Simulation summary

r2SCAN predicts that AsPd5Pt [P4/mmm, No. 123] (ε_biax = +1.5% in the (001) plane) has a cell parameter a of 4.019 angstrom, a length of lattice vector c of 6.884 angstrom, a ρ of 11.98 g/cm³, an average distance from each atom to its closest neighbor of 2.582 angstrom, a min. As–1NN distance of 2.487 angstrom and a maximum first-shell As–neighbour separation r_max of 2.487 angstrom.

PBEsol gives CrSn2 [P6_222, No. 180] (ε_biax = -1.5% in the (0001) plane) a cell parameter a of 5.157 angstrom, a length of lattice vector c of 7.477 angstrom, a ρ of 8.372 g/cm³, an average distance from each atom to its closest neighbor of 2.894 angstrom, a min. Sn–1NN distance of 2.894 angstrom and a maximum first-shell Sn–neighbour separation r_max of 3.050 angstrom.

HSE06 predicts that BMg3N3 [P4/mmm, No. 123] (ε_biax = -1% in the (001) plane) has a cell parameter a of 3.045 angstrom, a length of lattice vector c of 7.887 angstrom, a ρ of 2.854 g/cm³, an average distance from each atom to its closest neighbor of 1.747 angstrom, a min. N–1NN distance of 1.337 angstrom and a maximum first-shell N–neighbour separation r_max of 2.153 angstrom. In experiments on BMg3N3 (hexagonal, Mg3BN3(I), low-pressure phase, P63/mmc), the density is 2.4 g/cm³ (calculated from lattice parameters).

r2SCAN gives rutile VO2 [P42/mnm] (-1.5% uniaxial strain along [110]) a cell parameter a of 4.505 angstrom, a length of lattice vector c of 2.845 angstrom, a ρ of 4.771 g/cm³, an average distance from each atom to its closest neighbor of 1.905 angstrom, a min. O–1NN distance of 1.898 angstrom and a maximum first-shell O–neighbour separation r_max of 1.927 angstrom. In the lab, unstrained VO2 (C4 (rutile type), P42/mnm) shows a density of 4.65 g/cm³. In the lab, unstrained VO2 (rutile type, P42/mnm) shows a = 4.55, c = 2.87 Å.

HSE06 gives Ag2CdS3SiTe [Cm, No. 8] (ε_biax = +0.8% in the (001) plane) a cell parameter a of 8.319 angstrom, a lattice constant b of 8.040 angstrom, a length of lattice vector c of 7.128 angstrom, a ρ of 4.891 g/cm³, an average distance from each atom to its closest neighbor of 2.348 angstrom and a min. Te–1NN distance of 2.515 angstrom.

HSE06 gives CdP2 [Pna21] (at 2 GPa) a cell parameter a of 9.865 angstrom, a lattice constant b of 5.380 angstrom, a length of lattice vector c of 5.140 angstrom, a ρ of 4.245 g/cm³, an average distance from each atom to its closest neighbor of 2.278 angstrom and a min. P–1NN distance of 2.153 angstrom. Experiment gives CdP2 (Pna21) a = 9.9, b = 5.408, c = 5.171 Å (diffraction, on the paper's own axes). Experiment gives CdP2 (α, Pna21) at ambient pressure a density of 4.19 g/cm³ (single crystal, directly measured density).

r2SCAN predicts that Al2Cu4InS4ScSe4 [C2, No. 5] has a cell parameter a of 7.860 angstrom, a lattice constant b of 11.15 angstrom, a length of lattice vector c of 7.755 angstrom, a ρ of 4.457 g/cm³, an average distance from each atom to its closest neighbor of 2.336 angstrom and an angle between the a and c axes of the conventional cell of 90.82 degrees.

r2SCAN predicts that LaPtIn4Ga2 [P4/mmm] (+3% biaxial strain in the (001) plane) has a cell parameter a of 4.730 angstrom, a length of lattice vector c of 8.434 angstrom, a ρ of 8.209 g/cm³, an average distance from each atom to its closest neighbor of 2.790 angstrom, a min. Ga–1NN distance of 2.391 angstrom and a maximum first-shell Ga–neighbour separation r_max of 2.391 angstrom.

HSE06+D3 gives CO2-III [Cmce, No. 64] (at 2 GPa) a cell parameter a of 5.229 angstrom, a lattice constant b of 4.681 angstrom, a length of lattice vector c of 6.315 angstrom, a ρ of 1.891 g/cm³, an average distance from each atom to its closest neighbor of 1.161 angstrom and a min. O–1NN distance of 1.161 angstrom. As measured, CO2 (solid, Pa-3) at ambient pressure has a density of 1.56 g/cm³ (solid).

PBEsol predicts that Mn3Co5 [Pmm2] (+1.5% biaxial strain in the (001) plane) has a cell parameter a of 2.456 angstrom, a lattice constant b of 7.884 angstrom, a length of lattice vector c of 4.212 angstrom, a ρ of 9.355 g/cm³, an average distance from each atom to its closest neighbor of 2.400 angstrom and a min. Co–1NN distance of 2.388 angstrom.

PBEsol gives Cd4MnPd5 [P4/mmm, No. 123] (spin polarisation off) a cell parameter a of 2.894 angstrom, a length of lattice vector c of 18.68 angstrom, a ρ of 11.00 g/cm³ and an average distance from each atom to its closest neighbor of 2.743 angstrom.

HSE06 predicts that AuInMg2S4 [I-42m, No. 121] (ε_biax = +2% in the (001) plane) has a cell parameter a of 5.883 angstrom, a length of lattice vector c of 10.89 angstrom, a ρ of 4.305 g/cm³, an average distance from each atom to its closest neighbor of 2.474 angstrom, a min. In–1NN distance of 2.473 angstrom and a maximum first-shell In–neighbour separation r_max of 2.473 angstrom.

r2SCAN gives ordered Fe3Al0.5Ga0.5Si2 [P6/mmm, No. 191] a cell parameter a of 4.895 angstrom, a length of lattice vector c of 7.738 angstrom, a ρ of 5.626 g/cm³ and an average distance from each atom to its closest neighbor of 2.401 angstrom.

r2SCAN+D3(BJ) gives orthorhombic HgO (-0.75% [100] uniaxial strain) a cell parameter a of 6.637 angstrom, a lattice constant b of 5.504 angstrom, a length of lattice vector c of 3.551 angstrom, a ρ of 11.09 g/cm³, an average distance from each atom to its closest neighbor of 2.056 angstrom and a min. O–1NN distance of 2.056 angstrom. Experiment gives HgO (Pnma) a = 6.612, b = 5.52, c = 3.521 Å (on the paper's own axes). Experiment gives unstrained HgO (Pnma) a density of 11.14 g/cm³ (293 K, red form).

PBEsol gives Co2Rh2Ru3 [R-3m, No. 166] a cell parameter a of 2.633 angstrom, a length of lattice vector c of 44.42 angstrom, a ρ of 11.71 g/cm³ and an average distance from each atom to its closest neighbor of 2.567 angstrom.

r2SCAN gives Ag5Au2 [C2/m] (+2% biaxial strain in the (100) plane) a cell parameter a of 4.931 angstrom, a lattice constant b of 2.972 angstrom, a length of lattice vector c of 16.97 angstrom, a ρ of 12.56 g/cm³, an average distance from each atom to its closest neighbor of 2.879 angstrom and a min. Au–1NN distance of 2.879 angstrom.

r2SCAN predicts that B2Ni3Pd [Fmm2, No. 42] has a cell parameter a of 4.391 angstrom, a lattice constant b of 7.211 angstrom, a length of lattice vector c of 7.123 angstrom, a ρ of 8.957 g/cm³, an average distance from each atom to its closest neighbor of 2.143 angstrom and a min. Ni–1NN distance of 2.121 angstrom.

HSE06+D3 predicts that CTe2 [Pbcn, No. 60] (at 1.5 GPa) has a cell parameter a of 6.209 angstrom, a lattice constant b of 7.998 angstrom, a length of lattice vector c of 7.421 angstrom, a ρ of 4.817 g/cm³, an average distance from each atom to its closest neighbor of 1.895 angstrom and a min. C–1NN distance of 1.895 angstrom.

HSE06 gives MgO3Si post-perovskite [Cmcm, No. 63] (at 4.5 GPa) a cell parameter a of 2.665 angstrom, a lattice constant b of 9.010 angstrom, a length of lattice vector c of 6.603 angstrom, a ρ of 4.206 g/cm³, an average distance from each atom to its closest neighbor of 1.831 angstrom and a min. O–1NN distance of 1.776 angstrom. As measured, MgO3Si (enstatite, Pbca) at ambient pressure has a density of 3.2 g/cm³ (298 K).

r2SCAN gives tetragonal Ge2LaPt2 a cell parameter a of 4.413 angstrom, a length of lattice vector c of 9.989 angstrom, a ρ of 11.51 g/cm³ and an average distance from each atom to its closest neighbor of 2.672 angstrom.

HSE06+D3 gives C8H12O4 [P-1, No. 2] a cell parameter a of 5.669 angstrom, a lattice constant b of 5.981 angstrom, a length of lattice vector c of 6.242 angstrom, a ρ of 1.490 g/cm³ and an average distance from each atom to its closest neighbor of 1.118 angstrom.

PBEsol gives Fe3CoMnNi [P4mm] (-0.8% biaxial strain in the (001) plane) a cell parameter a of 2.781 angstrom, a length of lattice vector c of 8.515 angstrom, a ρ of 8.575 g/cm³, an average distance from each atom to its closest neighbor of 2.414 angstrom, a min. Mn–1NN distance of 2.390 angstrom and a maximum first-shell Mn–neighbour separation r_max of 2.430 angstrom.

HSE06 predicts that GaAl6Sb4As3 [R3m] (-1.5% biaxial strain in the (0001) plane) has a cell parameter a of 4.149 angstrom, a length of lattice vector c of 73.01 angstrom, a ρ of 4.318 g/cm³, an average distance from each atom to its closest neighbor of 2.529 angstrom, a min. As–1NN distance of 2.466 angstrom and a maximum first-shell As–neighbour separation r_max of 2.515 angstrom.

r2SCAN+D3(BJ) gives Mo2NbS3Se3 [P3m1, No. 156] (+1% [1-100] uniaxial strain) a cell parameter a of 3.312 angstrom, a length of lattice vector c of 18.71 angstrom, a ρ of 5.811 g/cm³, an average distance from each atom to its closest neighbor of 2.467 angstrom, a min. S–1NN distance of 2.420 angstrom and a maximum first-shell S–neighbour separation r_max of 2.450 angstrom.